Simulation summary

Calculations on tetragonal Cs₂NiF₅ (P4/mmm) (-1.2% uniaxial deformation along [001]) with DFT (r2SCAN) yield a magnetic moment of 0.0 μB per atom.
Calculations on orthorhombic VCuPd₂ (F222) with DFT (r2SCAN) yield a magnetic moment of 0.4 μB per atom.
Calculations on WMoIrCo (Pmmm) (on the lattice of WMoIrPt) with hybrid DFT (HSE06) yield a magnetic moment of 0.2 μB per atom.
Calculations on rhombohedral V₃GaO₆ (R3) (fixed ScV₃O₆ cell) with hybrid DFT (HSE06) yield a magnetic moment of 0.6 μB per atom.
Calculations on 1T-VS2 (P-3m1) with LDA (VWN) yield a magnetic moment of 0.0 μB per atom.
With mTASK, we obtain for trigonal TiPt₂Se₄Te₂ (P3̄m1) a magnetic moment of 0.0 μB per atom.
Calculations on FeNiAs (P-62m) with DFT (PBEsol) (remark: not the ground state) yield a magnetic moment of 0.5 μB per atom.
With LDA (VWN), we obtain for hexagonal TaMoCo₆ (P6̄m2) (fixed TaMoRh₆ cell) a magnetic moment of 0.3 μB per atom.
With r2SCAN+rVV10, we obtain for orthorhombic Ni₅Sn (Cmmm) a magnetic moment of 0.3 μB per atom.
With DFT (PBEsol), we obtain for orthorhombic MoMnIrSi (Imm2) a magnetic moment of 0.5 μB per atom.
Calculations on PtNO2F6 (Cmmm) (at 3 GPa) with PBEsol+SOC yield a magnetic moment of 0.0 μB per atom.
With TM, we obtain for hexagonal MnAu₅ (P6̄2m) (9 GPa) a magnetic moment of 0.7 μB per atom.
With r2SCAN+D3(BJ), we obtain for monoclinic SrTiF₅ (C2/c) (1.5 GPa) a magnetic moment of 0.1 μB per atom.
Calculations on tetragonal Pd₃FeZn₂ (P4/mmm) with DFT (PBEsol) yield a magnetic moment of 0.6 μB per atom.
Calculations on D022 VPt₃ (I4/mmm) (+1.5% [110] uniaxial strain, lateral dimensions fixed) with DFT (r2SCAN) yield a magnetic moment of 0.3 μB per atom. When unstrained VPt3 (I4/mmm) is measured, the saturation moment per atom is 0.025 μB (4.2 K, high-field magnetization to 150 kOe).
Calculations on ilmenite-type MnGeO3 (R-3) with vdW-DF2 yield a magnetic moment of 0.0 μB per atom.
Calculations on tetragonal MoIrNiZn (I4̄m2) (fixed TaIrNiZn cell) with DFT (PBEsol) yield a magnetic moment of 0.0 μB per atom.
Calculations on monoclinic Co₂PdNi₂ (C2/m) with DFT (PBEsol) yield a magnetic moment of 1.0 μB per atom.
With DFT (LDA), we obtain for cubic NbAlCo₄ (F4̄3m) a magnetic moment of 0.0 μB per atom.
With DFT (PBEsol), we obtain for CuSiO3 (R-3) a magnetic moment of 0.2 μB per atom.
With HLE17, we obtain for tetragonal MnCo₂Ga₃ (P4/mmm) (-3.6% biaxial strain parallel to (110), zero out-of-plane strain) a magnetic moment of 0.4 μB per atom.
With DFT (LDA), we obtain for orthorhombic CaVO₃ (Cmcm) a magnetic moment of 0.2 μB per atom.
With DFT (r2SCAN), we obtain for rhombohedral TiV₂MoO₆ (R3) (biaxial ε∥ = +1.2%, (112̄0) plane) (remark: doubtful) a magnetic moment of 0.2 μB per atom.
With hybrid DFT (HSE06), we obtain for monoclinic manganese tetrathiomolybdate (MnMoS₄) (P2/m) a magnetic moment of 0.8 μB per atom.